Simulation summary

BaAgCuAs$_2$ (space group I$\bar{4}$m2) / DFT (r2SCAN) / volume: 22 Å³/atom
MnAu$_2$Ga (space group Fm$\bar{3}$m), +2.4% [110] uniaxial strain, lateral dimensions fixed / DFT (r2SCAN) / mean distance to the nearest neighbour: 2.769 Å / shortest distance from Au to its first shell of neighbours: 2.765 Å / longest distance from Au to its first shell of neighbours: 2.826 Å
KGeH3 (space group P21/m) / DFT (r2SCAN) / mean electron effective mass: 0.61 m_e
CuZnBi (space group F$\bar{4}$3m) / DFT (LDA) (remark: without LO-TO splitting) / highest zone-center phonon frequency: 161 cm-1
Pd$_5$Al$_7$ (space group I4mm) / SevenNet-l3i5 (machine-learned potential) / elastic constant C44: 25.27 GPa / Poisson's ratio (Hill average): 0.406 / longitudinal speed of sound in a polycrystal: 5.178 km/s / transverse speed of sound in a polycrystal: 2.058 km/s / elastic Debye temperature: 268.7 K
Sn$_3$BiSbSe$_6$ (space group P312) / HSEsol+SOC / theoretical band gap: 0.0 eV
Ta$_3$B$_4$ (space group Immm) / DFT (r2SCAN) / density of states within about 0.2 eV of the Fermi level: 0.253 states/eV per atom
VCu$_3$ (space group Fm$\bar{3}$m) / HSEsol / volume: 12 Å³/atom
NbRhCu$_4$ (space group F$\bar{4}$3m) / MACE-MPA-0 (machine-learned potential) / bulk modulus: 189 GPa
MoSeTe (space group R3m), biaxial ε$_∥$ = +1.5%, (0001) plane / r2SCAN+rVV10 / theoretical band gap: 0.7 eV
AuLaO2 (space group R-3m) / optB88-vdW / formation energy: -2.4 eV/atom
YScAuAg (space group P4mm) / DFT (r2SCAN) / resistivity times mean free path, ρλ (in the basal plane): 11.05 10⁻¹⁶ Ω m² / resistivity times mean free path, ρλ (along c): 17.43 10⁻¹⁶ Ω m²
Ta$_3$TiCN$_3$ (space group P4mm) / PET-OMAD-S (machine-learned potential) / elastic constant C44: 98.14 GPa / Poisson's ratio (Hill average): 0.299 / longitudinal speed of sound in a polycrystal: 6.045 km/s / transverse speed of sound in a polycrystal: 3.235 km/s / elastic Debye temperature: 493.6 K
Ca$_6$AlGa$_3$As$_8$ (space group P1) / DFT (LDA) / energy of mixing from Ca3Al2As4 and Ca3Ga2As4 in the C2/c structure: -0.016 meV/atom
In5N2As2Sb (space group R3m) / PET-OMAD-S (machine-learned potential) / volume: 24 Å³/atom
A15 Ta$_3$Au (space group Pm$\bar{3}$n), -0.5% [001] uniaxial strain / DFT (r2SCAN) / volume: 18 Å³/atom; vs lab value: unstrained Ta3Au (Pm-3n): volume 17.78 Å³/atom (diffraction)
Bi$_2$Sb$_2$STe$_5$ (space group R3m) / hybrid DFT (HSE06) (remark: doubtful: it includes the strain energy of another functional's geometry) / formation energy: -0.2 eV/atom
Ag$_3$Rh (space group P6$_3$/mmc) / OFR2 (remark: doubtful: the average over energy may be far from the value at the Fermi level itself, and can even change the other way) / density of states within about 0.2 eV of the Fermi level: 0.851 states/eV per atom
PdAg$_4$Sn (space group C2/m) / DFT (r2SCAN) / lowest optical phonon at the zone centre (negative if imaginary): 68.18 cm⁻¹
NaZnP (space group P$\bar{6}$m2) / PET-OMAD-S (machine-learned potential) / shear modulus (Hill average): 23.83 GPa / Young's modulus (Hill average): 60.51 GPa / elastic constant C11: 146.0 GPa / elastic constant C12: 51.39 GPa / elastic constant C13: 6.92 GPa / elastic constant C33: 47.91 GPa
Pd$_3$In (space group Pm$\bar{3}$m), +2% [001] uniaxial strain / optB88-vdW (remark: without LO-TO splitting) / highest zone-center phonon frequency: 193 cm-1
LiBGeO$_4$ (space group I$\bar{4}$) / QSGW / theoretical band gap: 9.2 eV
WRuCu$_2$ (space group Ama2) / DFT (r2SCAN) / density: 12.99 g/cm³ / mean distance to the nearest neighbour: 2.535 Å / lattice constant a: 4.345 Å / lattice constant b: 9.160 Å / lattice constant c: 5.292 Å / mean distance from the Cu site to its 12 nearest neighbours: 2.646 Å
W$_2$Mo (space group Cmmm) / DFT (r2SCAN) / density of states within about 0.2 eV of the Fermi level: 0.451 states/eV per atom / Drude plasma energy (mean over directions): 7.181 eV / resistivity times mean free path, ρλ (mean over directions): 8.361 10⁻¹⁶ Ω m²
Sr$_2$PbS$_3$ (space group P$\bar{3}$m1) / PBEsol on HSE06 bands + spin-orbit coupling / electron mobility at 300 K (mean over directions): 43.65 cm²/(V s) / electron mobility at 300 K (in the basal plane): 53.17 cm²/(V s) / electron mobility at 300 K (along c): 24.60 cm²/(V s)
Au$_2$Al$_2$Se$_3$Te (space group C2), at a pressure of 4 GPa / DFT-PBEsol (remark: without LO-TO splitting) / highest zone-center phonon frequency: 378 cm-1
cubic SrTiO$_3$ (space group Pm$\bar{3}$m) / DFT (LDA) / volume: 12 Å³/atom; vs lab value: volume 11.91 Å³/atom (diffraction)
Ca4AsTe2Cl (space group I4/mmm) / mTASK / hole mass (harmonic mean over directions): 0.930 m_e
chalcopyrite AgGaTe$_2$ / PET-OMAD-S (machine-learned potential) / highest zone-centre vibration of the computed cell: 198.8 cm⁻¹
TaRu$_3$ (space group Pm$\bar{3}$m) / DFT (r2SCAN) / volume: 15 Å³/atom
Na3BiS4 (space group I-43m) / DFT (LDA) / volume: 22 Å³/atom
NaAlPH (space group P6$_3$mc) / DFT (r2SCAN) / formation energy: -0.6 eV/atom